Computed values

[HSE06] Dy3(SeO3)4F (P63mc): ε_∞ = 2.94, refraction index = 1.71, double refraction = 0.018, normal-incidence reflectivity from ε_∞ = 0.069, α_el = 29.5 Å³ per formula unit
[r2SCAN+U and HSE06] Ba2NiF6 (I4/mmm): ε_∞ = 2.48, lattice contribution to the static dielectric constant = 9.58, refraction index = 1.58, double refraction = 0.013, normal-incidence reflectivity from ε_∞ = 0.050, α_el = 10.6 Å³ per formula unit
[HSE06] KTe3O6F (R-3): ε_∞ = 3.67, refraction index = 1.92, double refraction = 0.304, normal-incidence reflectivity from ε_∞ = 0.099, α_el = 20.5 Å³ per formula unit
[r2SCAN and r2SCAN+rVV10] Ta2W2O11 (R-3m) (remark: has imaginary modes): ε_∞ = 4.02, refraction index = 2.00, double refraction = 0.118, normal-incidence reflectivity from ε_∞ = 0.112, α_el = 27.5 Å³ per formula unit, maximum polar LO phonon wavenumber = 1079 cm^-1
[r²SCAN] Sr2CuInO3S (P4/nmm) (remark: has imaginary modes): ε_∞ = 4.93, refraction index = 2.22, double refraction = 0.108, normal-incidence reflectivity from ε_∞ = 0.144, α_el = 17.6 Å³ per formula unit, maximum polar LO phonon wavenumber = 686 cm^-1
[r²SCAN] CuSiAsS (R3m): ε_∞ = 10.3, lattice contribution to the static dielectric constant = 1.27, refraction index = 3.21, double refraction = 0.051, normal-incidence reflectivity from ε_∞ = 0.276, α_el = 13.7 Å³ per formula unit
[HSE06] LiTi2(PO4)3 (R-3c): ε_∞ = 3.29, refraction index = 1.81, double refraction = 0.025, normal-incidence reflectivity from ε_∞ = 0.084, α_el = 22.6 Å³ per formula unit
[r²SCAN] CaYF5 (C2/c) (remark: has imaginary modes): ε_∞ = 2.39, refraction index = 1.55, double refraction = 0.031, normal-incidence reflectivity from ε_∞ = 0.046, α_el = 6.69 Å³ per formula unit, maximum polar LO phonon wavenumber = 524 cm^-1
[r2SCAN+U and HSE06] CaMn3(CO3)4 (R32) (remark: has imaginary modes): ε_∞ = 2.88, refraction index = 1.70, double refraction = 0.194, normal-incidence reflectivity from ε_∞ = 0.067, α_el = 20.3 Å³ per formula unit, maximum polar LO phonon wavenumber = 1591 cm^-1
[r²SCAN] Tb(HCO2)3 (R3m): ε_∞ = 2.97, lattice contribution to the static dielectric constant = 4.13, refraction index = 1.72, double refraction = 0.014, normal-incidence reflectivity from ε_∞ = 0.070, α_el = 11.7 Å³ per formula unit
[HSE06] Ba3TiMo2O9 (C2): ε_∞ = 7.73, refraction index = 2.78, double refraction = 0.460, normal-incidence reflectivity from ε_∞ = 0.222, α_el = 33.1 Å³ per formula unit
[r²SCAN] BaSi6ON8 (Imm2): ε_∞ = 3.97, lattice contribution to the static dielectric constant = 7.70, refraction index = 1.99, double refraction = 0.015, normal-incidence reflectivity from ε_∞ = 0.110, α_el = 22.7 Å³ per formula unit
[HSE06] Sr2CaS3 (P-3m1): ε_∞ = 4.31, refraction index = 2.08, double refraction = 0.002, normal-incidence reflectivity from ε_∞ = 0.122, α_el = 19.3 Å³ per formula unit
[HSE06] Sr2ZrGeO6 (Fm-3m): ε_∞ = 3.91, refraction index = 1.98, double refraction = 0.000, normal-incidence reflectivity from ε_∞ = 0.108, α_el = 14.6 Å³ per formula unit
[r²SCAN] Ti2Fe3As2 (R3m): ε_∞ = 27.3, lattice contribution to the static dielectric constant = 28.4, refraction index = 5.22, double refraction = 0.135, normal-incidence reflectivity from ε_∞ = 0.461, α_el = 19.3 Å³ per formula unit
[HSE06] Y4Zr3O12 (P1): ε_∞ = 4.01, refraction index = 2.00, double refraction = 0.040, normal-incidence reflectivity from ε_∞ = 0.112, α_el = 29.8 Å³ per formula unit
[r²SCAN] MgZrPd2Sb2 (I-42d): ε_∞ = 19.0, lattice contribution to the static dielectric constant = 4.21, refraction index = 4.36, double refraction = 0.001, normal-incidence reflectivity from ε_∞ = 0.393, α_el = 26.1 Å³ per formula unit
[r²SCAN] Ba2CdWO6 (C2/m): ε_∞ = 4.45, lattice contribution to the static dielectric constant = 23.2, refraction index = 2.11, double refraction = 0.008, normal-incidence reflectivity from ε_∞ = 0.127, α_el = 18.7 Å³ per formula unit
[r2SCAN+U and HSE06] FeTi(PO4)2 (P21/m): ε_∞ = 3.39, lattice contribution to the static dielectric constant = 6.13, refraction index = 1.84, double refraction = 0.012, normal-incidence reflectivity from ε_∞ = 0.088, α_el = 15.1 Å³ per formula unit
[r²SCAN] Ba3Mg2Cu2P4 (P-3m1): ε_∞ = 9.40, lattice contribution to the static dielectric constant = 8.22, refraction index = 3.07, double refraction = 0.347, normal-incidence reflectivity from ε_∞ = 0.258, α_el = 46.7 Å³ per formula unit
[HSE06] InAlN2 (Pmc21): ε_∞ = 5.22, refraction index = 2.29, double refraction = 0.059, normal-incidence reflectivity from ε_∞ = 0.153, α_el = 7.13 Å³ per formula unit
[HSE06] Mg3TeO6 (R-3): ε_∞ = 3.04, refraction index = 1.74, double refraction = 0.014, normal-incidence reflectivity from ε_∞ = 0.073, α_el = 10.6 Å³ per formula unit
[HSE06] Cs2IrOCl5 (Cmcm): ε_∞ = 3.16, refraction index = 1.78, double refraction = 0.047, normal-incidence reflectivity from ε_∞ = 0.078, α_el = 24.6 Å³ per formula unit
[r²SCAN] Li3AlMo2O6(AsO4)2 (P-1): ε_∞ = 3.62, lattice contribution to the static dielectric constant = 11.5, refraction index = 1.90, double refraction = 0.238, normal-incidence reflectivity from ε_∞ = 0.097, α_el = 27.3 Å³ per formula unit
[HSE06] C3H3KO3 (P21/c): ε_∞ = 2.16, refraction index = 1.47, double refraction = 0.122, normal-incidence reflectivity from ε_∞ = 0.036, α_el = 8.02 Å³ per formula unit
[HSE06] Tl4GeS4 (Cc): ε_∞ = 7.38, refraction index = 2.72, double refraction = 0.133, normal-incidence reflectivity from ε_∞ = 0.213, α_el = 39.9 Å³ per formula unit
[r²SCAN] Na5Nd4Ge4O16F (I-4): ε_∞ = 3.19, lattice contribution to the static dielectric constant = 9.71, refraction index = 1.79, double refraction = 0.027, normal-incidence reflectivity from ε_∞ = 0.079, α_el = 41.5 Å³ per formula unit
[HSE06] α-LiSiON: ε_∞ = 3.13, refraction index = 1.77, double refraction = 0.115, normal-incidence reflectivity from ε_∞ = 0.077, α_el = 3.88 Å³ per formula unit
[HSE06] YOS (Cmce): ε_∞ = 5.23, refraction index = 2.29, double refraction = 0.337, normal-incidence reflectivity from ε_∞ = 0.153, α_el = 6.95 Å³ per formula unit
[r²SCAN] CaY2Ge4O12 (Cmme): ε_∞ = 3.29, lattice contribution to the static dielectric constant = 8.91, refraction index = 1.81, double refraction = 0.014, normal-incidence reflectivity from ε_∞ = 0.084, α_el = 26.3 Å³ per formula unit
[HSE06] MoTe2 (P-6m2): ε_∞ = 13.9, refraction index = 3.73, double refraction = 1.593, normal-incidence reflectivity from ε_∞ = 0.333, α_el = 15.4 Å³ per formula unit; vs experimental value: MoTe2 (2H, P63/mmc): electronic permittivity 20.3 (in the basal plane, infrared reflectivity), refractive index 4.84 (at 1550 nm, in the basal plane, spectroscopic ellipsometry); MoTe2 (P63/mmc): size of the birefringence 1.54 (roughly, negative, for light of 1,550 nm, by spectroscopic ellipsometry, on exfoliated multilayer flakes)
[HSE06] BaSbO2Cl (Cmcm): ε_∞ = 3.66, refraction index = 1.91, double refraction = 0.137, normal-incidence reflectivity from ε_∞ = 0.098, α_el = 11.8 Å³ per formula unit